{"compound": "TiPtSi₂", "space_group": "Pmn2₁", "method": "MACE-MPA-0 (machine-learned potential)", "formation energy from the elements [eV atom⁻¹]": -0.6}
{"compound": "Sn4GeSi3", "space_group": "Pmm2", "method": "PBE", "formation energy from the elements [eV atom⁻¹]": 0.1}
{"compound": "Cd₆SeS₂Te₃", "space_group": "P31m", "method": "PW91", "remark": "doubtful: it includes the strain energy of another functional's geometry", "formation energy from the elements [eV atom⁻¹]": -0.5}
{"compound": "Y₂Sc₂AlN₅", "space_group": "R3m", "method": "r²SCAN", "remark": "doubtful: it includes the strain energy of another functional's geometry", "formation energy from the elements [eV atom⁻¹]": -1.8}
{"compound": "Sr₂HgBi₂", "space_group": "Ibam", "method": "PBE+D3", "formation energy from the elements [eV atom⁻¹]": -0.7}
{"compound": "SnSi2Ge3", "space_group": "Cmc21", "method": "PBE", "formation energy from the elements [eV atom⁻¹]": 0.1}
{"compound": "Cd₃SSeTe", "space_group": "P3m1", "method": "PET-OMat-S (machine-learned potential)", "formation energy from the elements [eV atom⁻¹]": -0.5}
{"compound": "HfZrSe₄", "system": "2D form", "method": "PET-MAD-S 1.6+D3(BJ) (machine-learned potential)", "formation energy from the elements [eV atom⁻¹]": -1.5}
{"compound": "ZrTiSi₂", "space_group": "Pmn2₁", "method": "PBE", "formation energy from the elements [eV atom⁻¹]": -0.8}
{"compound": "CuGaAl", "space_group": "F-43m", "method": "PET-OMat-S (machine-learned potential)", "formation energy from the elements [eV atom⁻¹]": -0.1}
{"compound": "TaNbMoP₃", "space_group": "Amm2", "method": "PBEsol", "formation energy from the elements [eV atom⁻¹]": -0.9}
{"compound": "Na₂H₆SeSO₁₀", "space_group": "P1", "method": "LDA", "remark": "doubtful: it includes the strain energy of another functional's geometry", "formation energy from the elements [eV atom⁻¹]": -1.5}
{"compound": "tetragonal GeO₂", "method": "SCAN", "remark": "doubtful: it includes the strain energy of another functional's geometry", "formation energy from the elements [eV atom⁻¹]": -1.9, "expt.": "formation enthalpy = -580.1 kJ/mol, or -2.004 eV/atom (298.15 K)"}
{"compound": "AlInPAs", "space_group": "Pm", "method": "SCAN", "remark": "doubtful: it includes the strain energy of another functional's geometry", "formation energy from the elements [eV atom⁻¹]": -0.5}
{"compound": "Li2SiGeO5", "space_group": "Cc", "method": "LDA", "formation energy from the elements [eV atom⁻¹]": -2.6}
{"compound": "AgTe₃", "space_group": "Im-3m", "method": "MACE-MPA-0 (machine-learned potential)", "formation energy from the elements [eV atom⁻¹]": -0.1}
{"compound": "1T-PtSSe", "method": "LDA", "remark": "doubtful: it includes the strain energy of another functional's geometry", "formation energy from the elements [eV atom⁻¹]": -0.5}
{"compound": "B2 AlPt", "space_group": "Pm-3m", "method": "PBEsol", "formation energy from the elements [eV atom⁻¹]": -0.9, "expt.": "AlPt (P213): formation enthalpy = -47.95 kcal/mol (298 K)"}
{"compound": "Ga5AlSb6", "space_group": "Cm", "method": "PBE", "formation energy from the elements [eV atom⁻¹]": -0.2}
{"compound": "GeHfSiO₆", "space_group": "P2", "method": "PBE", "formation energy from the elements [eV atom⁻¹]": -2.5}
{"compound": "W₂Mo₂Te₅Se₃", "system": "2D form", "method": "PBE", "remark": "doubtful: it includes the strain energy of another functional's geometry", "formation energy from the elements [eV atom⁻¹]": -0.3}
{"compound": "Sc₂TaNbO₈", "space_group": "Immm", "method": "RPBE", "remark": "doubtful: it includes the strain energy of another functional's geometry", "formation energy from the elements [eV atom⁻¹]": -2.9}
{"compound": "Al4In2Te3Se3", "system": "sheet", "method": "r2SCAN+D4", "remark": "doubtful: it includes the strain energy of another functional's geometry", "formation energy from the elements [eV atom⁻¹]": -0.6}
{"compound": "Nb3SnSe2S6", "system": "sheet", "method": "PET-OMat-S (machine-learned potential)", "formation energy from the elements [eV atom⁻¹]": -0.7}